DFT results

formula; symmetry; case; method; remark; result; experiment
IrTi7Si8; Pm, no. 6; -; MACE-MPA-0 (machine-learned potential); -; ΔE_f -0.70 eV per atom; -
Ni6CoFe; R-3m, no. 166; -; DFT-PBEsol; -; net spin moment 0.98 Bohr magnetons per atom; -
TaRuSr2O6; P4/mmm, no. 123; uniaxially strained by +2.25% along [110]; DFT-PBEsol; -; net spin moment 0.10 Bohr magnetons per atom; -
monoclinic NiP2; -; -; DFT-r2SCAN; -; "unit-cell edge length a 6.461 Å; length of lattice vector b 5.568 Å; cell parameter along the c axis 5.591 Å; crystal density 4.562 g/cm^3; mean nearest-neighbour (NN) spacing 2.193 Å; angle between the a and c axes of the conventional cell 119.2 deg"; a = 6.374, b = 5.616, c = 5.629 Å (single crystal, 100 K, single-crystal X-ray diffraction, on the paper's own axes), density 4.576 g/cm³ (x-ray)
TiSi3O8; R3m; -; DFT-PBE; -; calculated band-gap energy 4.10 eV; -
RuMo; P-6m2, no. 187; pressurized to 7.5 GPa; DFT (LDA); -; "density of states within about 0.2 eV of the Fermi energy 0.881 states/eV per atom; mean magnitude of the group velocity on the Fermi surface 5.195 10⁵ m/s"; -
Fe; Fm-3m, no. 225; (110) plane strained biaxially by +4.5%; DFT-PBEsol; doubtful; "density of states within about 0.2 eV of the Fermi energy 1.684 states/eV per atom; strain energy E_s 65.57 meV/atom; mean in-plane stress (negative in compression) 17.77 GPa"; -
α-Al3Y; -; -; DFT-r2SCAN; -; mean atomic volume 19.6 Å³ per atom; -
Pb2CGe; P-4m2, no. 115; -; PBE+D3(BJ); doubtful; mean magnitude of the group velocity on the Fermi surface 4.341 10⁵ m/s; -
Si2GeSn; P3m1; +1% biaxial strain in the (0001) plane; DFT-PBE; -; wavenumber of the lowest-lying optical phonon at the Brillouin zone centre (negative if imaginary) 58.12 cm-1; -
NbLi2Se2; P-4m2, no. 115; P-4m2 site ordering, fraction of unlike pairs = 100%; rev-vdW-DF2; -; mean atomic volume 21.2 Å³ per atom; -
4H-Ge; -; (0001) plane strained biaxially by +1%; DFT-PBE; -; mean atomic volume 24.4 Å³ per atom; unstrained Ge (Fd-3m): volume 22.64 Å³/atom (298 K, diffraction)
AlB2As3; Fmm2; -; PBE+rVV10L; -; calculated band-gap energy 0.00 eV; -
Ag2CuCo; P4/mmm, no. 123; -; DFT-PBEsol; -; net spin moment 0.42 Bohr magnetons per atom; -
Na2Mn3Ge5O14; P-1; -; PBE+U; -; mean atomic volume 14.0 Å³ per atom; -
InGaP2; P3m1; +2% uniaxial strain along [0001]; GW (G₀W₀@PBE); -; calculated lowest direct bandgap 1.209 eV; unstrained InGaP2 (alloy, F-43m): band gap 1.9 eV (295 K)
Ga2CaP2; P6_3/mmc, no. 194; -; DFT-PBE; -; mean atomic volume 21.4 Å³ per atom; -
TaGaCaSrO6; I-4, no. 82; (001) plane strained biaxially by +2.4%; DFT-r2SCAN; doubtful; hole effective mass m_h* harmonically averaged over directions 1.827 m₀; -
Cu2GaAlO4; P-3m1; +1% biaxial strain in the (0001) plane; DFT-PBEsol; doubtful; hole effective mass m_h* harmonically averaged over directions 3.711 m₀; -
WSiC2; P3m1; +3% shear strain between [1-100] and [0001]; DFT-PBEsol; -; "density of states within about 0.2 eV of the Fermi energy 0.329 states/eV per atom; strain energy E_s 1.669 meV/atom; shear stress component 1.621 GPa"; -
Ti3GeO8; Cmmm, no. 65; (010) plane strained biaxially by -1.2%; rigid-ion Morse (force field); -; "strain energy E_s 5.326 meV/atom; mean in-plane stress (negative in compression) -7.134 GPa"; -
Ti2CSi; Pmmn, no. 59; -; DFT-PBE; -; density of states within about 0.2 eV of the Fermi energy 0.393 states/eV per atom; -
ordered Ge0.2Si0.8C; I-4m2, no. 119; uniaxially strained by +1.2% along [110]; DFT (LDA); doubtful; hole effective mass m_h* harmonically averaged over directions 0.484 m₀; -
RuNbO4; Cmmm; -; LDA (VWN); -; net spin moment 0.12 Bohr magnetons per atom; -